With DFT (PBEsol), we obtain for Fe5Ge2 [Ibam] (+2% biaxial strain in the (001) plane) an average volume per atom of 12.1 Å³/atom.
With DFT (PBEsol), we obtain for CdGePSb [P1] (P1 order with 58% unlike pairs) a formation enthalpy of 0.03 eV/atom.
Calculations on NbSn4S8Se2 [P3m1] (+4.5% shear strain between [11-20] and [0001]) with r2SCAN+rVV10 yield an electronic density of states near the Fermi level (within about 0.4 eV) of 0.154 states/eV per atom, a strain-induced change in total energy of 1.506 meV/atom and a shear component of the stress tensor of 0.460 GPa.
Calculations on RuPd4CoSi3 [Amm2] with r2SCAN meta-GGA yield a formation enthalpy of -0.49 eV/atom.
With DFT-LDA, we obtain for chalcopyrite CdGeP2 [I-42d] (+2.4% biaxial strain in the (110) plane, other dimensions held) a median optical transition energy of 3.134 eV.
With HSE06 hybrid DFT, we obtain for AuAgCl6 [P312] (at 1.5 GPa) a cell parameter a of 6.107 Å, a c of 5.818 Å, a crystal density of 4.573 g cm⁻³, a ⟨dNN⟩ of 2.373 Å, a shortest Ag nearest-neighbour distance of 2.664 Å and a d_max from Ag to its first coordination shell of 2.664 Å.
Calculations on BeSe2 [Pnnm] (at 4 GPa) with optB86b-vdW yield an average volume per atom of 16.9 Å³/atom.
With MACE-MPA-0 (machine-learned potential), we obtain for CuFeBr2I2 [C2] a shear modulus (VRH average) of 4.77 GPa, a VRH Young's modulus of 11.06 GPa, a νH of 0.161, a longitudinal wave speed cL in a polycrystal of 1.717 km/s, a polycrystalline transverse sound velocity of 1.091 km/s and a Debye temperature from elastic wave velocities of 107.3 K.
Calculations on Ga3AlPAs3 [Pmm2] (+3% uniaxial strain along [100]) with r2SCAN meta-GGA yield an average volume per atom of 22.5 Å³/atom.
Calculations on Fe4Co2PdNi [P4mm] with MACE-MPA-0 (machine-learned potential) (remark: doubtful: it relaxed to a cell whose proportions differ from the given one's by over 8%; without LO-TO splitting) yield a highest Γ-point phonon frequency of 250 cm-1.
With HSE06+D3(BJ), we obtain for C26H8Cl2F14N2O4 [P-1] a calculated min. direct gap of 2.490 eV.
With MACE-MPA-0 (machine-learned potential), we obtain for TiMn2In [P4/mmm] (remark: without LO-TO splitting) a highest Γ-point phonon frequency of 230 cm-1.
With r2SCAN meta-GGA, we obtain for AlB4NP4 [R3m] (at 5 GPa) an electronic density of states near the Fermi level (within about 0.2 eV) of 0.151 states/eV per atom.
Calculations on LaRuVSi2 [I-4m2] with TPSS (remark: doubtful: it includes the strain energy of another functional's geometry) yield a formation enthalpy of -0.63 eV/atom.
Calculations on TaTi2SiC4 [P3m1] (-4.5% biaxial strain in the (10-10) plane, other dimensions held) with DFT (PBEsol) yield an electronic density of states near the Fermi level (within about 0.2 eV) of 0.265 states/eV per atom, a strain-induced change in total energy of 74.45 meV/atom and an average in-plane normal stress (+ tensile, − compressive) of -23.06 GPa.
Calculations on InAl3N2P2 [P3m1] with r2SCAN meta-GGA yield a formation enthalpy of -0.59 eV/atom.
With r2SCAN meta-GGA, we obtain for Zr7Cr6 [R-3m] an electronic density of states near the Fermi level (within about 0.4 eV) of 1.157 states/eV per atom.
With PBEsol+U, we obtain for InFeGaF6 [C2] (spins up-down-up-down) a largest atomic spin magnetic moment of 3.458 Bohr magnetons and an energy relative to the FM-initialized state of -0.131 meV per Fe atom.
With r2SCAN meta-GGA, we obtain for TiRu4Al3 [P4/mmm] a formation enthalpy of -0.79 eV/atom.
With HSE06@PBE, we obtain for HfSn3O8 [P2] a calculated band gap of 4.07 eV.
With AM05, we obtain for Pb3Ag2Zn2P4 [P-3m1] (remark: doubtful: it includes the strain energy of another functional's geometry) a formation enthalpy of 0.01 eV/atom.
With MS-PBEl, we obtain for Pd3Pt3Al8 [P2/m] a calculated band gap of 0.00 eV.
Calculations on Ca2SnO4 [I4/mmm] with PET-OMat-S (machine-learned potential) yield an average volume per atom of 14.2 Å³/atom. Experiment gives Ca2SnO4 (Pbam) a volume of 13.02 Å³/atom (diffraction).
With DFT (PBEsol), we obtain for Pd2Ni2SnGe [C2/m] an average volume per atom of 14.5 Å³/atom.
With HSE06+D3, we obtain for BF2 [P21/c] an average volume per atom of 13.7 Å³/atom. Experimentally, BF2 (P21/c) has a volume of 14.07 Å³/atom (diffraction).
Calculations on In3Al2B2N7 [I4mm] (at 9 GPa) with v2-sregTM yield an electronic density of states near the Fermi level (within about 0.4 eV) of 0.093 states/eV per atom.
With r2SCAN meta-GGA, we obtain for CoFePdNi [P2/m] (remark: doubtful: the cell isn't fully relaxed) a B0 of 181 GPa.
With GW (G0W0@PBE), we obtain for TiSSe [I212121] (-1% uniaxial strain along [010]) a calculated band gap of 2.17 eV.
Calculations on YTi2S4I [P4/mmm] (-3% biaxial strain in the (001) plane, other dimensions held) with LAK yield an electronic density of states near the Fermi level (within about 0.2 eV) of 0.545 states/eV per atom.
Calculations on WSe2 [P-6m2] with HSE06 hybrid DFT yield a calculated band gap of 1.62 eV. Experimentally, WSe2 (2H) has a band gap of 1.2 eV (bulk).
Calculations on SbI3 [P-31m] with DFT-LDA yield a calculated band gap of 1.48 eV. In the lab, SbI3 (R-3) shows a band gap of 2.3 eV.
With HSE12s, we obtain for La2Sc4Sb2S [Cm] (on the lattice of La2Sc4As2S) an electronic density of states near the Fermi level (within about 0.2 eV) of 0.707 states/eV per atom.